Task: estimate the DFT (PBE) result for BaSr2Ti3O9 (space group P-3m1).
Answer: elastic tensor component C33 317.2 GPa, elastic tensor component C44 102.8 GPa, VRH Poisson's ratio 0.237, polycrystalline longitudinal elastic wave velocity v_l 7.634 km/s, shear sound speed (polycrystalline) 4.483 km/s and Θ_D (elastic) 638.1 K

Task: estimate the WC result for 1T-PdTe2.
Answer: DOS near E_F (about ±0.2 eV) 0.495 states/eV per atom and average band velocity magnitude at E_F 6.752 10⁵ m/s

Task: estimate the DFT (PBEsol) result for RuIr (space group P-3m1).
Answer: average volume per atom 13.7 Å3/atom

Task: estimate the SevenNet-0 (machine-learned potential) result for YAlS3 (space group Imma) (remark: without LO-TO splitting).
Answer: ω_max(Γ) 390 cm⁻¹

Task: estimate the PET-MAD-S 1.6 (machine-learned potential) result for La5N4P (space group C2/m).
Answer: average volume per atom 19.6 Å3/atom

Task: estimate the DFT (PBEsol) result for Al2Te3 (space group P6_1).
Answer: calculated smallest direct gap 1.479 eV
Measurements on Al2Te3 (hexagonal, P63mc) find a band gap of 2.3 eV.

Task: estimate the DFT (r2SCAN) result for CoAl (space group Pm-3m) (at the lattice parameters of IrAl).
Answer: Θ_D (elastic) 451.3 K
Experimentally, unstrained CoAl (Pm-3m) has a Debye temperature of 630 K (calorimetric, adiabatic low-temperature calorimetry).

Q: What does WC give for ordered Si0.5Sn0.5 (space group P6_3mc)?
A: The calculated bandgap energy is 0.30 eV.

Q: What does DFT (LDA) give for Au3AgIn (space group P3m1) (+1% equibiaxial strain in (0001))?
A: The average volume per atom is 19.5 Å3/atom.

Q: What does DFT (PBEsol) give for Cs2NaF3 (space group P-3m1)?
A: The elastic tensor component C11 is 35.75 GPa, the elastic tensor component C12 is 26.24 GPa, the elastic tensor component C13 is 21.29 GPa, the elastic tensor component C33 is 48.37 GPa and the elastic tensor component C44 is 16.97 GPa.

Task: estimate the r2SCAN+rVV10 result for ordered Sn0.625Ge0.375O (space group Cm) (pressure: 1.5 GPa).
Answer: average volume per atom 15.7 Å3/atom

Task: estimate the PET-OMat-S+D3(BJ) (machine-learned potential) result for ordered In0.25Ga0.75Se0.75S0.25 (space group P3m1) (+2% equibiaxial strain in (0001)).
Answer: lowest zone-center optical phonon frequency (negative if imaginary) 20.23 cm⁻¹

Task: estimate the PET-OMat-S (machine-learned potential) result for ScPb2SbO6 (space group P4/mmm) (P4/mmm order with 67% unlike pairs).
Answer: E − E(Fm-3m ordering) 39.02 meV/atom

Q: What does DFT (PBE) give for K2Au2GeSe4 (space group Fddd)?
A: The lowest zone-center optical phonon frequency (negative if imaginary) is 18.15 cm⁻¹, the one-third of the trace of the high-frequency dielectric tensor is 6.135 and the zero-frequency electronic refractive index (directional average) is 2.477.

Q: What does DFT (PBEsol) give for ordered YSc0.5In0.5N2 (space group R3m)?
A: The average volume per atom is 13.1 Å3/atom.

Task: estimate the hybrid DFT (HSE06) result for ordered In0.5Al0.5Sb (space group P-4m2).
Answer: calculated bandgap energy 1.18 eV

Task: estimate the optB88-vdW result for MgZn5O6 (space group Cm) (+2.4% biaxial strain in the (001) plane).
Answer: calculated bandgap energy 1.09 eV

Task: estimate the DFT (PBEsol) result for HfV3O8 (space group C2/m).
Answer: density 6.153 g/cc, nearest-neighbor distance averaged over all atoms 1.922 Å, a-axis lattice constant 9.152 Å, b-axis lattice constant 5.875 Å, lattice parameter c 4.611 Å and interaxial angle β in the conventional cell 90.68 °

Q: What does DFT (LDA) give for ordered Al0.6Ga0.4P0.8As0.2 (space group R3m) (remark: doubtful: it includes the strain energy of another functional's geometry)?
A: The enthalpy of formation is -0.49 eV atom⁻¹.

Q: What does HSE06@PBE give for SnPt2S6 (space group P-31m) (+2% (0001) biaxial strain, out-of-plane dimension fixed)?
A: The calculated smallest direct gap is 1.586 eV.

Q: What does SevenNet-0 (machine-learned potential) give for h-MgO (pressure: 4 GPa)?
A: The average volume per atom is 11.0 Å3/atom.
As measured, MgO (Fm-3m) at ambient pressure has a volume of 9.34 Å³/atom (diffraction).

Q: What does DFT (PBEsol) give for ordered Mg0.4Cd0.4Hg0.2Se (space group R3m) (at the lattice parameters of Mg2Cd2HgS5)?
A: The effective mass of electrons is 0.08 m_0.

Task: estimate the DFT (PBEsol) result for Na2Cu2TeO6 (space group C2/m).
Answer: shortest Cu–X distance (X in the first shell) 1.957 Å and d_max from Cu to its first coordination shell 1.982 Å

Q: What does PBE+D3(BJ) give for HfSiTe (space group P4/nmm)?
A: The enthalpy of formation is -0.78 eV atom⁻¹.